Pb3BaS4 (Cmmm) / PET-OMat-S (machine-learned potential) / ΔH_f -0.9 eV per atom
RuCrMo2N4 (P-3m1), 18% unlike-species pairs, P-3m1 ordering / DFT-HSE06 / calculated bandgap 0.0 eV
TiTaSi (P-62m), cell parameters taken from TaMoSi / DFT (LDA) / average DOS within approximately ±0.2 eV of the Fermi level 0.830 states/eV per atom
SnCdPb2S4 (R-3m), cell parameters taken from Pb2CdSnSe4 / DFT-r2SCAN / average distance from each atom to its closest neighbor 2.977 Å / S-site bond length averaged over the 6 nearest neighbours 3.010 Å
Sn2AuAgCe2 (P3m1) / DFT-HSE06 (remark: doubtful: it includes the strain energy of another functional's geometry) / ΔH_f -1.1 eV per atom
C7H8Se (P2_1) / r2SCAN+D3(BJ) / CBM effective mass 1.52 m_0
zinc titanium nitride (I4_1/amd) / DFT-r2SCAN / reflectance (589 nm) 46.13 % / index of refraction n for 589 nm light 4.887 / k (589 nm) 1.277 / index of refraction n for 193 nm light 2.253 / k (193 nm) 1.885
tantalum(IV) sulfide (Pa-3) / r2SCAN+D3(BJ) / calculated density 7.404 g cm⁻³ / average distance from each atom to its closest neighbor 2.473 Å / unit cell dimension a 6.035 Å / minimum nearest-neighbour distance for Ta 2.473 Å; vs measured: TaS2 (hexagonal, P63/mmc): density = 6.86 g/cm³
SrPb5Te6 (C2/m), +3% biaxial strain in the (001) plane, other dimensions held / DFT-r2SCAN / harmonic mean of the directional hole effective masses 0.225 m_0 / strain energy E_s 16.61 meV/atom / average in-plane stress (tensile positive) 2.357 GPa
TlLa2NaTe4 (P2/m) / PBE0 / calculated smallest direct gap 2.583 eV
Ba3Sb2P (P-62m) / TM / V/N 39 A^3/atom
Al4Rh3Pt (Im-3m), cell parameters taken from PtNi3Al4 / HISS / average DOS within approximately ±0.2 eV of the Fermi level 0.327 states/eV per atom / second-order elastic constant C11 227.8 GPa / second-order elastic constant C12 331.7 GPa / second-order elastic constant C44 149.3 GPa
Ga3PdSr2 (P6_3/mmc) / DFT-r2SCAN / average DOS within approximately ±0.4 eV of the Fermi level 0.416 states/eV per atom / relative energy vs. the P-6m2 polymorph 57.45 meV/atom
Ga2MoTi3 (Cmmm) / DFT (LDA) (remark: doubtful: it includes the strain energy of another functional's geometry) / ΔH_f -0.5 eV per atom
AlIn3NSb3 (P3m1) / DFT-HSE06 / calculated bandgap 0.0 eV
NbFeF6 (Fm-3m) / DFT-PBEsol / ΔH_f -2.6 eV per atom
Fe5Ni4Si3 (C2/m) / DFT-r2SCAN (remark: doubtful: it includes the strain energy of another functional's geometry) / energy relative to the Imm2 ordering with 67% unlike pairs 76.17 meV/atom
Nb3TeCl7 (P3m1) / rev-vdW-DF2 / V/N 24 A^3/atom
Nb2V2S5Se3 (Pm), ferromagnetic order / rev-vdW-DF2 / V/N 19 A^3/atom
chromium dibromide (C2/m) / DFT (LDA) / largest atomic spin magnetic moment 3.979 Bohr magnetons
CoPt3GeSi3 (Pm) / DFT-r2SCAN / shortest Co–neighbor distance in the first coordination shell 2.320 Å / first-shell Co bond distance (max.) 2.987 Å
AgNiBa4O8 (Cmmm), uniaxial strain ε = +2% along [100] / DFT-r2SCAN / magnetization M 0.1 μB per atom
C8H6O4S2W (P-1), pressure: 3 GPa / HSE06+D3 / V/N 11 A^3/atom; vs measured: C8H6O4S2W (P-1) at ambient pressure: volume = 13.60 Å³/atom (100 K, diffraction)
VHfSe2Te2 (P3m1), pressure: 1.5 GPa / DFT-HSE06 / calculated bandgap 0.0 eV
MgCdHg2Te4 (Pmm2) / DFT-HSE06 / calculated bandgap 1.0 eV
CdErCsSe3 (Cmcm) / DFT-PBEsol / largest atomic spin magnetic moment 2.695 Bohr magnetons
Ba3NiO4 (R-3c), +1% biaxial strain in the (0001) plane, other dimensions held / DFT-r2SCAN / largest atomic spin magnetic moment 1.312 Bohr magnetons
AgK5O2Se (P4/mmm) / DFT-HSE06 / Debye temperature Θ_D from the average sound velocity 226.3 K
VPbO3 (P2_1/m), antiferromagnetic order between adjacent (010) planes / DFT-PBEsol / magnetization M 0.0 μB per atom
RhCo4 (I4/m) / DFT-r2SCAN / average DOS within approximately ±0.2 eV of the Fermi level 0.791 states/eV per atom / near-E_F spin polarization -64.43 % / largest atomic spin magnetic moment 1.976 Bohr magnetons
Co2Zr2HfSc2 (P1), uniaxial strain ε = -1% along [100] / DFT-r2SCAN / unit cell dimension a 5.723 Å / lattice constant b 6.633 Å / lattice constant c 7.925 Å / calculated density 6.978 g cm⁻³ / average distance from each atom to its closest neighbor 2.573 Å / shortest Zr–neighbor distance in the first coordination shell 2.513 Å
ordered Ba0.25Ca0.75Se (Cmmm) / MACE-MPA-0 (machine-learned potential) / V/N 29 A^3/atom